Computed values

1. Li2FeNiO4 (space group I-4m2), -1.6% biaxial strain in the (110) plane: SevenNet-0 (machine-learned potential) energy relative to the unstrained structure 2.410 meV atom⁻¹, mean in-plane normal stress in the tension-positive convention -2.729 GPa
2. orthorhombic Ta2NbMoP4 (space group #25): PBEsol V/N 15.2 Å^3/atom
3. orthorhombic Fe3CoPt4Ni4 (space group #25), [100] axis strained uniaxially by +1%: PET-OMat-S (machine-learned potential) energy relative to the unstrained structure 0.638 meV atom⁻¹, uniaxial normal stress (compression negative) 1.558 GPa
4. trigonal Al2InGa3As6 (space group #157), under biaxial strain of +1.6% in the (0001) plane: MACE-MPA-0 (machine-learned potential) (remark: without LO-TO splitting) highest Γ-point phonon frequency 323 cm^-1
5. trigonal NiCuAl2 (space group #156): EAM (force field) (remark: doubtful: it relaxed to a cell whose proportions differ from the given one's by over 8%) elastic stiffness constant C44 30.49 GPa, Voigt-Reuss-Hill Poisson ratio ν_VRH 0.337, polycrystalline longitudinal sound velocity 4.759 km/s, polycrystalline transverse sound velocity 2.361 km/s, θD^el 326.7 K
6. orthorhombic LaAu (space group #63): r2SCAN (remark: without LO-TO splitting) highest Γ-point phonon frequency 122 cm^-1
7. trigonal Ge7Si (space group #156): LDA (remark: without LO-TO splitting) highest Γ-point phonon frequency 399 cm^-1
8. tetragonal PbSnSeTe (space group #123), +3.6% [110]/[001] shear strain: LDA calculated energy band gap 0.00 eV
9. β-Ti3Au (space group Pm-3n), +1.6% biaxial strain in the (001) plane: r2SCAN lowest optical phonon frequency at Γ (imaginary shown as negative) 100.5 cm^-1
10. paraelectric lithium niobate: MACE-MPA-0 (machine-learned potential) ΔE (vs. R-3 phase) 19.34 meV atom⁻¹
11. eta-Hf3N2 (space group #166), under biaxial strain of -2% in the (0001) plane: SevenNet-l3i5 (machine-learned potential) V/N 13.7 Å^3/atom
12. rhombohedral HfSiC2 (space group #160), under biaxial strain of -1% in the (0001) plane: PBEsol V/N 12.8 Å^3/atom
13. orthorhombic In2AlN3 (space group #36): PET-OMat-S+D3(BJ) (machine-learned potential) V/N 13.7 Å^3/atom
14. ZrPdSn (space group F-43m): r2SCAN (remark: without LO-TO splitting) highest Γ-point phonon frequency 196 cm^-1
15. cubic zinc sulfide: Stillinger-Weber (force field) V/N 19.7 Å^3/atom; vs measured: volume = 19.78 Å³/atom (diffraction)
16. TiSi (space group Cmmm), +1% uniaxial strain along [001]: PBE V/N 14.6 Å^3/atom